First-principles data

Q: What does HSE06 give for PbCrF6 in R-3m?
A: The maximum site-projected spin moment is 2.023 μB.

Q: What does PBEsol give for BiFeO₆Tl₂ in P1 (ferromagnetic alignment)?
A: The maximum site-projected spin moment is 3.645 μB.

Q: What does PBEsol give for LiLa2RuO6 in P21/c?
A: The maximum site-projected spin moment is 1.863 μB and the median of the optical transition energies is 5.897 eV.
As measured, it has an ordered moment of 2.2 μB (for Ru, give or take 0.2, by neutron diffraction).

Task: estimate the HSE06 result for BiNiO₄ in I4₁md.
Answer: maximum site-projected spin moment 1.088 μB

Q: What does LDA give for Cl₁₂NiTa₂ in P-1 (under uniaxial strain of -3.6% in the [100] direction, other dimensions fixed)?
A: The maximum site-projected spin moment is 1.337 μB.

Task: estimate the HSE06 result for F₆MgMo in P-31c ((0001) plane strained biaxially by +0.8%).
Answer: maximum site-projected spin moment 1.295 μB, strain energy E_s 0.279 meV/atom and average in-plane normal stress (+ tensile, − compressive) 0.415 GPa

Q: What does TASK give for NaMnPO5 in P-1?
A: The maximum site-projected spin moment is 2.878 μB.

Q: What does vdW-DF-cx give for manganese tribromide (MnBr₃) in R-3 (antiferromagnetic order between adjacent (0001) planes)?
A: The maximum site-projected spin moment is 3.856 μB.